beta-MnO2 (P42/mnm), (100) surface, 6.7 Å film | SevenNet-0 (machine-learned potential) (remark: not the ground state) | surface energy γ 0.97 J m⁻²
AgTaO3 (R-3c) | AM05 | formation energy per atom -2.04 eV per atom
FeCo3 (P-6m2, No. 187), (11-20) facet, slab thickness = 7.4 Å | PBEsol | net magnetic moment μ 1.90 μB per atom
thallium arsenic selenide (R3m, No. 160), neutral selenium vacancy (V_{Se}), 28-atom host supercell, chemical potentials taken from the elemental phases | PBE | defect formation energy 1.35 eV
iridarsenite (iridium diarsenide) | MACE-MPA-0+D3(BJ) (machine-learned potential) | formation energy per atom -0.49 eV per atom
barium ditelluride (I4/mcm, No. 140) | PBEsol | computed maximum gap around the Fermi energy 0.267 eV | computed HOMO-LUMO gap 0.267 eV
wurtzite boron phosphide (P63mc, No. 186), (10-10) facet, slab thickness = 11.1 Å | r2SCAN | computed minimum direct band gap 1.735 eV [lab value: BP (F-43m): smallest direct gap = 4.25 eV (film, photo- and electroreflectance)]
FeAlF5 (Immm, No. 71), (100) facet, slab thickness = 9.0 Å | PBE | average nearest-neighbor distance 1.828 Å | z_max − z_min of the slab's atomic positions 7.795 Å | shortest nearest-neighbor distance 1.733 Å
titanium monosilicide (Cmmm, No. 65), (100) facet, slab thickness = 5.4 Å | PBEsol | vacuum work function 3.94 eV
La2Si3N4O3 (P-421m), B substituting for Si (next to 4 N), 8.33% B | SCAN | net spin magnetization integrated over the cell 1 μB | maximum site-projected spin moment 0.164 μB
In4GaP4As (Cm, No. 8), substitutional germanium on the phosphorus site (Ge_{P}) (site 1 of 4), on 1 of 12 sublattice sites | PBE (remark: doubtful) | substitution energy E_sub 1.33 eV
t-hafnium dioxide, (100) facet, slab thickness = 9.0 Å | PBE | surface energy γ 1.43 J m⁻²